{"compound": "orthorhombic AlOCl", "space_group": "Pmmn, #59", "experimental value": "volume 16.71 Å³/atom (diffraction)", "method": "PET-OMAD-S+D3(BJ) (machine-learned potential)", "volume [Å³ per atom]": 14.3}
{"compound": "CoPd3Ge2Si2", "space_group": "Pm", "system": "at 3 GPa", "method": "optB88-vdW", "volume [Å³ per atom]": 15.0}
{"compound": "trigonal InGa₃SeS₃", "space_group": "P3m1, #156", "system": "under uniaxial strain of -2% in the [0001] direction", "method": "PBE+D3(BJ)", "volume [Å³ per atom]": 23.1}
{"compound": "chalcopyrite CuAlS2", "space_group": "I-42d", "system": "-2% uniaxial strain along [001]", "experimental value": "unstrained CuAlS2 (I-42d): volume 18.57 Å³/atom (diffraction)", "method": "PET-OMat-S+D3(BJ) (machine-learned potential)", "volume [Å³ per atom]": 18.0}
{"compound": "orthorhombic LaAlO₃", "space_group": "Cmcm, #63", "experimental value": "LaAlO3 (Pm-3m): volume 11.08 Å³/atom (diffraction)", "method": "MACE-MPA-0+D3(BJ) (machine-learned potential)", "volume [Å³ per atom]": 14.8}
{"compound": "gamma-CuTi-type ZrAg", "experimental value": "volume 19.85 Å³/atom (diffraction)", "method": "rVV10", "volume [Å³ per atom]": 20.5}
{"compound": "51R-SiC", "system": "+0.5% (0001) biaxial strain", "experimental value": "unstrained SiC (51-layer polytype, R3m): volume 10.34 Å³/atom (diffraction)", "method": "EDIP (force field)", "volume [Å³ per atom]": 10.5}
{"compound": "rhombohedral ordered Ta₀.₄Nb₀.₆C", "space_group": "R3̄m, #166", "method": "DFT-r2SCAN", "volume [Å³ per atom]": 11.2}
{"compound": "monoclinic RbKLa₂Se₄", "space_group": "C2/m, #12", "method": "DFT-PBE", "volume [Å³ per atom]": 33.8}
{"compound": "orthorhombic HgBe₃S₂Se₂", "space_group": "Pmm2, #25", "method": "DFT-PBEsol", "volume [Å³ per atom]": 18.0}
{"compound": "rhombohedral ZnSiN₂", "space_group": "R3m, #160", "method": "DFT-r2SCAN", "volume [Å³ per atom]": 10.5}
{"compound": "rhombohedral BaZrO₂", "space_group": "R3m, #160", "method": "rev-vdW-DF2", "volume [Å³ per atom]": 20.8}
{"compound": "rhombohedral InAlO₃", "space_group": "R3c, #161", "system": "+2% (0001) biaxial strain", "method": "PET-OMat-S (machine-learned potential)", "volume [Å³ per atom]": 10.8}
{"compound": "orthorhombic SnWO₅", "space_group": "Amm2, #38", "method": "DFT-PBEsol", "volume [Å³ per atom]": 14.0}
{"compound": "monoclinic RuCo₂NiSi₈", "space_group": "C2/m, #12", "method": "GFN1-xTB (tight binding)", "volume [Å³ per atom]": 14.6}
{"compound": "trigonal ordered HgS₀.₅Se₀.₅", "space_group": "P3m1, #156", "method": "DFT-PBE", "volume [Å³ per atom]": 28.9}